rhombohedral BaTiO3 by r2SCAN (remark: doubtful) -> directional harmonic mean hole mass ⟨1/m_h*⟩⁻¹ 1.679 m_e
ordered Mo0.5W0.5O3 (P4mm) by r2SCAN -> cell length a 5.296 Å, c 4.014 Å
Sc6MoO12 (R-3), manganese substitutional on scandium, 1 out of 18 by r2SCAN -> total spin moment m_s of the cell 4 Bohr magnetons, maximum local spin moment 3.393 Bohr magnetons
BiNbO4 (P-1), silicon substitutional on bismuth (6-fold site), 1 out of 4 by DSH -> theoretical maximum gap around the Fermi energy 2.581 eV, theoretical energy of the lowest unoccupied state relative to the highest occupied state 2.581 eV, total spin moment m_s of the cell 1 Bohr magnetons, maximum local spin moment 0.148 Bohr magnetons; vs experimental value: BiNbO4 (P-1): optical gap = 3.36 eV (at an unstated temperature, by diffuse reflectance, on a polycrystal)
Mg4Zn4S5Se3 (P3m1), neutral vacant zinc site (site 1 of 4), 48-atom simulation cell by r2SCAN -> average nearest-neighbor outward relaxation at the defect site 0.116 Å, maximum host-atom displacement 0.193 Å
BaPdSb2 (P21/m) by MGGAC -> density of states within about 0.4 eV of the Fermi energy 0.355 states/eV per atom
Cu2SnS2Se (110) surface (Cmc2_1), t_film = 17.3 Å by r2SCAN -> surface energy σ 0.45 J/m²
CoPt9Sn2 (P4/mmm), neutral cobalt on the tin site, 24-atom simulation cell by BEEF-vdW (remark: not the ground state; doubtful) -> total spin moment m_s of the cell 10.3 Bohr magnetons
In3Ga3P2As4 (P3m1), neutral vacant gallium site (site 2 of 3), pure-element reservoirs, 48-atom supercell by r2SCAN+D3(BJ)-ATM (remark: doubtful) -> E_f 3.50 eV
Sr2In (P31m), mercury substitutional on indium (6-fold site), 1 out of 9 by vdW-DF2 (remark: doubtful: it includes the strain energy of another functional's geometry) -> substitutional energy -0.30 eV
CaCoSb2 (P4/nmm), (101) surface, 7.8 Å film by vdW-DF -> total magnetic moment per atom 0.29 μ_B/atom
Mg2Cd2HgTe5 (C2) by r2SCAN -> theoretical maximum gap around the Fermi energy 1.512 eV, theoretical energy of the lowest unoccupied state relative to the highest occupied state 1.512 eV
LaY2Lu3N6 (C2/m) by PBEsol -> incompressibility 167 GPa
Ti13Ni2 (P-1), (110) surface, 8.3 Å film by LDA -> work function φ 3.58 eV
Cs2RuCl5Br (I4mm), neutral vacant ruthenium site, pure-element reservoirs, 36-atom supercell by SCAN+rVV10 (remark: doubtful: it includes the strain energy of another functional's geometry) -> E_f 3.86 eV
SrPtZn (P4/nmm), (100) surface, 8.7 Å film by GAM -> theoretical VBM–CBM gap 0.00 eV
YSc2RhAl3Si2 (Amm2), neutral yttrium on the aluminum site (site 2 of 2), pure-element reservoirs, 36-atom supercell by r2SCAN -> E_f 2.19 eV
MgMn2Rh3 (101) surface (P4/mmm), t_film = 11.4 Å by r2SCAN -> work function φ 3.94 eV
Si2CN4 (Aea2), Pt substituting for Si, 12.5% Pt by HSE06 -> cell length a 5.499 Å, b lattice parameter 13.65 Å, c 4.882 Å, average of the 4 shortest interatomic distances from the doping site 2.005 Å
InGa4BAs6 (P-4m2) by OFR2 -> theoretical maximum gap around the Fermi energy 0.323 eV, theoretical energy of the lowest unoccupied state relative to the highest occupied state 0.323 eV
TiMo (Pmmn), neutral titanium on the molybdenum site (8-fold site), 32-atom simulation cell by HISS -> density of states within about 0.4 eV of the Fermi energy 0.669 states/eV per atom
orthorhombic perovskite LaGaO3, hafnium substitutional on lanthanum, 1 out of 8 by PBEsol -> theoretical maximum gap around the Fermi energy 3.314 eV, theoretical energy of the lowest unoccupied state relative to the highest occupied state 0.000 eV; vs experimental value: undoped LaGaO3 (orthorhombic perovskite, Pnma): band gap = 4.4 eV
LaCoC (P2_1/c) by PBEsol+DMFT -> largest persistent d-electron local moment in the paramagnet 0.119 Bohr magnetons, largest instantaneous d-electron local moment 1.455 Bohr magnetons, ratio of the quasiparticle effective mass to the band mass 1.180
Zr5In3 (110) surface (Fmmm), t_film = 5.1 Å by r2SCAN -> density of states within about 0.2 eV of the Fermi energy 1.058 states/eV per atom
BaSr2Cu (R-3m) by HSE06 -> density of states within about 0.2 eV of the Fermi energy 0.931 states/eV per atom, mean Fermi speed 3.044 10⁵ m/s
Co2CuSn4 (10-11) surface (R-3m), t_film = 7.0 Å by PBEsol+DMFT -> largest persistent d-electron local moment in the paramagnet 0.323 Bohr magnetons, largest instantaneous d-electron local moment 1.408 Bohr magnetons, ratio of the quasiparticle effective mass to the band mass 1.366
Sn2Pt2S3Se5 (P3m1), neutral vacant platinum site (next to 6 Se), pure-element reservoirs, 48-atom supercell by PET-MAD-S 1.6 (machine-learned potential) (remark: doubtful: it includes the strain energy of another functional's geometry) -> E_f 3.76 eV
Cd5S3Te2 (R3m), (11-20) surface, 4.3 Å film by HSE06 -> CBM depth below vacuum 3.32 eV
Sc2PdAg (Fm-3m) by PET-OMAD-S (machine-learned potential) -> cell volume per atom 18.3 A^3/atom
BeZn3SeTe3 (Cm) by HSE06 -> cell length a 15.43 Å, b lattice parameter 4.171 Å, c 7.230 Å, mass per unit volume 5.366 g cm⁻³, nearest-neighbor distance averaged over all atoms 2.478 Å, β (conventional cell) 117.5 deg
SrAg2Zn (R3m), (11-20) surface, 6.8 Å film by HSE06 (remark: doubtful: it includes the strain energy of another functional's geometry) -> surface energy σ 0.68 J/m²
Ti2CO (I41/amd) by SCAN+rVV10 (remark: doubtful: it includes the strain energy of another functional's geometry) -> ΔE_f -2.01 eV per atom